Relaxed structures from a DFT study of interstitial Pd in BN (P63/mmc)

They can include metastable forms and reference structures, such as a clean host or a free molecule. Learned potentials proposed many of the starting structures, and made any amorphous part.

A periodic cell (B48N48Pd), relaxed in r2SCAN+rVV10 with forces of up to 0.33 eV/Å left:
97
Lattice="3.7508 -6.4965 6.5286 -7.5016 0 6.5286 -5.001 -8.662 0" pbc="T T T"
B -2.485 -7.211 1.697
N -4.987 -5.771 1.722
N -2.487 -5.768 1.681
B -3.736 -5.046 1.696
B -1.237 -5.044 1.683
N -3.736 -3.602 1.712
B -3.732 -9.373 1.836
N -3.735 -7.929 1.819
N -1.24 -3.604 1.802
B -2.493 -2.884 1.846
B 0.014 -2.887 1.821
B -4.986 -7.206 1.855
N -6.244 -7.917 2.014
N -2.506 -1.442 2.015
N 0.019 -1.442 1.994
B -1.246 -0.713 2.099
N 0.003 -7.207 4.712
N 1.255 -5.039 4.72
B -3.742 -12.266 4.848
N -1.241 -9.374 4.842
B -1.239 -7.929 4.828
B 0.007 -5.763 4.769
B -6.242 -3.603 4.809
B -4.989 -1.434 4.832
N -4.99 -11.542 4.945
N -2.492 -11.54 4.853
B -2.49 -10.097 4.896
N -8.742 -9.372 4.939
B -8.745 -7.929 4.922
N -2.49 -7.21 4.909
B -7.494 -5.766 4.899
B -4.993 -5.765 4.941
B -2.49 -5.766 4.915
N -6.242 -5.045 4.893
N -3.741 -5.045 4.936
N -1.24 -5.045 4.885
B -3.743 -3.601 4.931
B -1.24 -3.603 4.941
N -4.99 -2.879 4.863
B -7.495 -10.099 4.983
B -4.991 -10.1 4.982
N -6.242 -9.375 5.003
N -3.741 -9.375 4.96
B -6.242 -7.93 4.99
B -3.74 -7.931 4.956
N -7.493 -7.208 4.963
N -4.991 -7.209 4.976
N -2.49 -2.88 4.973
Pd 2.637 -7.212 6.494
B -4.987 -7.209 8.049
N -6.241 -12.262 8.14
B -7.492 -11.539 8.114
B -4.989 -11.543 8.146
N -7.491 -10.096 8.105
N -4.985 -10.1 8.088
N -2.483 -10.101 8.127
B -6.237 -9.377 8.082
B -3.734 -9.376 8.088
N -6.239 -7.934 8.058
N -3.735 -7.933 8.054
B -7.488 -7.209 8.104
B -2.486 -7.21 8.112
N -7.49 -5.765 8.128
N -4.99 -5.764 8.057
N -2.487 -5.766 8.108
B -6.239 -5.043 8.119
B -3.739 -5.042 8.086
N -3.743 -3.598 8.108
N -3.737 -12.264 8.223
B -2.485 -11.543 8.199
N -9.995 -10.095 8.218
B -8.742 -9.375 8.152
B -1.235 -9.377 8.184
N -8.739 -7.932 8.151
N -1.235 -7.933 8.191
B -1.239 -5.044 8.181
N -6.244 -3.598 8.194
B -4.992 -2.877 8.171
N 0.008 -5.766 8.317
B -3.746 -13.699 8.365
B 0.003 -7.211 8.354
N -4.996 -7.208 10.886
B -6.247 -7.937 11.146
N -8.731 -13.695 11.205
B -4.987 -10.102 11.246
N -6.242 -9.386 11.206
N -3.734 -9.388 11.196
B -3.735 -7.933 11.15
N -2.473 -7.207 11.207
B -4.987 -5.76 11.156
B -7.485 -14.427 11.256
B -8.741 -12.26 11.316
N -7.49 -11.539 11.345
B -7.492 -10.096 11.313
N -6.241 -13.704 11.376
B -6.241 -12.262 11.363
N -4.991 -11.541 11.359

A periodic cell (B48N48Pd), relaxed in r2SCAN+rVV10 with forces of up to 0.10 eV/Å left:
97
Lattice="3.7508 -6.4965 6.5286 -7.5016 0 6.5286 -5.001 -8.662 0" pbc="T T T"
B -2.487 -7.218 1.707
N -4.99 -5.775 1.736
N -2.489 -5.773 1.675
B -3.739 -5.053 1.705
B -1.239 -5.047 1.657
N -3.741 -3.611 1.73
N -3.73 -7.941 1.848
N -1.239 -3.607 1.768
B -2.494 -2.892 1.848
B 0.018 -2.89 1.806
B -3.732 -9.388 1.858
B -4.978 -7.213 1.859
N -6.24 -7.936 2.034
N -2.51 -1.463 2.035
N 0.031 -1.462 2.02
B -1.242 -0.755 2.051
N 1.24 -5.03 4.509
B -3.747 -12.266 4.722
N 0.004 -7.215 4.693
B 0.004 -5.767 4.676
N -2.489 -11.55 4.759
B -1.239 -7.938 4.828
N -1.24 -5.054 4.838
N -4.989 -11.552 4.899
B -2.488 -10.11 4.872
N -8.743 -9.385 4.95
N -1.238 -9.383 4.856
B -8.745 -7.942 4.927
N -2.489 -7.221 4.902
B -7.493 -5.775 4.938
B -2.489 -5.778 4.9
N -6.241 -5.054 4.936
N -3.739 -5.056 4.943
B -6.24 -3.61 4.886
B -3.741 -3.612 4.946
B -1.239 -3.612 4.908
N -4.991 -2.887 4.905
B -4.99 -1.443 4.859
B -7.493 -10.11 4.987
B -4.988 -10.111 4.967
N -6.24 -9.388 5.012
N -3.737 -9.388 4.957
B -6.243 -7.943 5.002
B -3.739 -7.944 4.956
N -7.495 -7.219 4.977
N -4.991 -7.222 4.983
B -4.991 -5.777 4.957
N -2.49 -2.892 4.974
Pd 2.586 -6.503 6.527
N -4.989 -5.768 8.041
N -6.238 -12.269 8.141
B -7.488 -11.544 8.105
N -7.49 -10.1 8.111
N -4.988 -10.103 8.115
B -6.239 -9.379 8.096
B -3.737 -9.381 8.114
N -6.238 -7.935 8.072
N -3.735 -7.937 8.075
B -7.49 -7.212 8.1
B -4.986 -7.213 8.051
B -2.484 -7.215 8.122
N -7.491 -5.768 8.099
N -2.486 -5.771 8.098
B -6.24 -5.045 8.088
B -3.736 -5.046 8.064
N -3.739 -3.602 8.078
B -4.989 -2.882 8.148
N -3.739 -12.271 8.238
B -4.988 -11.547 8.162
B -2.489 -11.548 8.22
N -9.99 -10.102 8.221
N -2.488 -10.105 8.161
B -8.741 -9.378 8.157
B -1.238 -9.384 8.212
N -8.739 -7.935 8.158
N -1.237 -7.94 8.219
B -1.236 -5.052 8.184
N -6.24 -3.603 8.157
N 0.004 -5.777 8.339
B -3.75 -13.71 8.366
B 0.006 -7.224 8.378
N -8.722 -13.694 11.018
N -4.988 -7.221 11.019
B -4.993 -5.74 11.006
B -7.484 -14.429 11.195
B -8.735 -12.264 11.207
B -6.25 -7.942 11.204
B -3.727 -7.944 11.206
N -2.479 -7.215 11.226
N -7.489 -11.545 11.325
N -6.239 -9.38 11.323
N -3.739 -9.383 11.337
N -6.241 -13.713 11.357
B -6.241 -12.269 11.368
N -4.991 -11.548 11.42
B -7.49 -10.103 11.353
B -4.99 -10.105 11.361

A periodic cell (B48N48Pd, charge +1, net moment 1 μB), relaxed in r2SCAN+rVV10 with forces of up to 0.16 eV/Å left:
97
Lattice="3.7508 -6.4965 6.5286 -7.5016 0 6.5286 -5.001 -8.662 0" pbc="T T T"
Pd -5 -8.661 0.009
B -1.251 -5.057 1.695
N -3.752 -3.613 1.697
N -1.248 -3.609 1.706
B -2.504 -2.898 1.728
B 0.004 -2.904 1.738
N -4.997 -5.771 1.829
N -2.498 -5.778 1.786
B -3.745 -5.051 1.774
N -2.513 -1.454 1.784
N -6.247 -7.944 1.879
B -2.487 -7.216 1.883
N 0.001 -1.443 1.884
B -1.28 -0.742 1.906
B -3.719 -9.387 1.97
B -4.983 -7.196 1.978
N -3.732 -7.935 2.092
N 1.242 -5.05 4.739
N 0 -7.216 4.8
B -0.01 -5.773 4.818
B -6.255 -3.61 4.842
B -4.991 -1.453 4.82
B -3.754 -12.27 4.861
N -2.5 -11.551 4.885
N -4.998 -11.547 4.937
B -7.503 -10.106 4.949
B -2.497 -10.103 4.946
N -8.757 -9.381 4.89
N -1.247 -9.383 4.917
B -8.744 -7.937 4.864
B -1.248 -7.937 4.914
N -7.5 -7.215 4.93
B -7.501 -5.771 4.903
N -1.253 -5.052 4.92
N -6.251 -5.048 4.922
B -3.749 -3.606 4.937
B -1.248 -3.609 4.94
N -5.005 -2.885 4.876
B -4.998 -10.103 4.983
N -6.252 -9.385 4.976
N -3.745 -9.383 4.991
B -6.25 -7.94 4.983
B -3.749 -7.937 5.002
N -5.002 -7.215 4.999
N -2.496 -7.218 4.988
B -5 -5.771 4.972
B -2.502 -5.775 4.965
N -3.751 -5.047 4.968
N -2.499 -2.886 4.952
N -6.253 -12.274 8.123
B -7.505 -11.553 8.134
B -5.003 -11.553 8.137
N -5.003 -10.112 8.106
B -6.252 -9.386 8.109
B -3.753 -9.39 8.102
N -6.256 -7.942 8.086
N -3.752 -7.946 8.076
N -1.252 -7.944 8.145
B -5.004 -7.223 8.072
B -2.503 -7.222 8.092
N -5.007 -5.776 8.083
N -2.5 -5.777 8.098
B -6.257 -5.059 8.128
B -3.754 -5.058 8.091
B -1.251 -5.054 8.126
N -3.756 -3.614 8.137
N -3.748 -12.277 8.199
B -2.499 -11.55 8.233
N -7.501 -10.11 8.153
N -2.501 -10.113 8.153
B -1.252 -9.389 8.172
B -7.504 -7.224 8.16
B -0.008 -7.223 8.211
N -7.507 -5.778 8.157
N 0.003 -5.779 8.185
N -6.252 -3.611 8.189
B -4.999 -2.89 8.213
B -3.762 -13.709 8.255
N -9.993 -10.11 8.336
B -8.742 -9.387 8.257
N -8.753 -7.944 8.274
N -5.021 -7.227 10.983
B -3.769 -7.963 11.097
B -5.034 -5.775 11.104
B -7.474 -14.418 11.168
N -8.755 -13.717 11.19
N -3.756 -9.389 11.246
B -6.267 -7.945 11.191
N -2.505 -7.216 11.195
N -6.24 -13.708 11.29
B -8.755 -12.256 11.336
B -6.249 -12.264 11.346
B -5.008 -10.11 11.301
N -6.254 -9.382 11.288
N -7.504 -11.551 11.368
N -5.001 -11.548 11.378
B -7.502 -10.103 11.379

A periodic cell (B48N48Pd, charge +4), relaxed in HSE06:
97
Lattice="3.7508 -6.4965 6.5286 -7.5016 0 6.5286 -5.001 -8.662 0" pbc="T T T"
Pd -5.002 -8.663 0.007
B -2.471 -7.205 1.6
N -2.506 -5.783 1.617
B -1.247 -5.06 1.627
N -3.776 -7.959 1.664
B -3.746 -5.045 1.691
N -3.751 -3.612 1.683
N -1.251 -3.616 1.678
B -2.506 -2.902 1.722
B 0.001 -2.929 1.717
N -6.244 -7.948 1.758
N -5.002 -5.762 1.771
N -2.51 -1.453 1.79
N 0.003 -1.451 1.819
B -3.709 -9.427 1.864
B -5.01 -7.165 1.856
B -1.289 -0.755 1.892
B -8.742 -7.94 4.841
N 1.236 -5.043 4.783
B -6.246 -3.624 4.845
B -3.762 -12.257 4.855
N -5.006 -11.546 4.91
N -2.504 -11.546 4.883
B -7.501 -10.111 4.92
B -5.005 -10.105 4.928
B -2.503 -10.099 4.924
N -8.755 -9.384 4.893
N -6.254 -9.384 4.907
N -3.754 -9.383 4.913
N -1.251 -9.383 4.944
B -6.254 -7.94 4.914
B -3.753 -7.941 4.934
B -1.257 -7.942 4.945
N -7.503 -7.219 4.876
N -5.003 -7.221 4.904
N -2.502 -7.22 4.931
N 0.003 -7.216 4.943
B -7.502 -5.775 4.871
B -5.001 -5.777 4.914
B -2.506 -5.776 4.933
B -0.015 -5.771 4.882
N -6.25 -5.057 4.885
N -3.753 -5.056 4.927
N -1.255 -5.053 4.917
B -3.748 -3.616 4.922
B -1.254 -3.61 4.923
N -5.004 -2.888 4.893
N -2.505 -2.888 4.931
B -4.971 -1.463 4.87
N -6.248 -12.273 8.143
N -5 -10.105 8.146
B -6.247 -9.384 8.141
N -8.755 -7.944 8.131
N -6.25 -7.941 8.143
B -7.495 -7.218 8.129
B -4.999 -7.22 8.14
N -7.503 -5.778 8.131
B -3.749 -5.056 8.145
B -3.781 -13.698 8.205
N -3.749 -12.272 8.181
B -7.498 -11.551 8.151
B -5.005 -11.545 8.152
B -2.507 -11.536 8.23
N -7.499 -10.107 8.156
N -2.502 -10.104 8.189
B -8.738 -9.389 8.192
B -3.752 -9.384 8.16
B -1.25 -9.385 8.204
N -3.75 -7.94 8.17
N -1.251 -7.941 8.197
B -2.499 -7.22 8.16
B -0.011 -7.221 8.233
N -5 -5.777 8.16
N -2.499 -5.776 8.167
N 0.003 -5.777 8.181
B -6.251 -5.061 8.15
B -1.251 -5.05 8.153
N -6.249 -3.614 8.191
N -3.746 -3.615 8.164
B -4.99 -2.905 8.22
N -9.988 -10.119 8.292
B -7.463 -14.406 11.183
B -3.744 -7.994 11.22
B -5.042 -5.733 11.211
N -8.755 -13.709 11.256
N -6.243 -13.707 11.284
N -3.75 -9.398 11.304
N -2.509 -7.213 11.317
B -6.247 -12.259 11.353
B -8.753 -12.231 11.358
N -7.502 -11.545 11.397
N -5.002 -11.549 11.392
B -7.506 -10.101 11.448
B -5.006 -10.116 11.384
N -4.978 -7.201 11.413
N -6.247 -9.379 11.459
B -6.282 -7.956 11.473
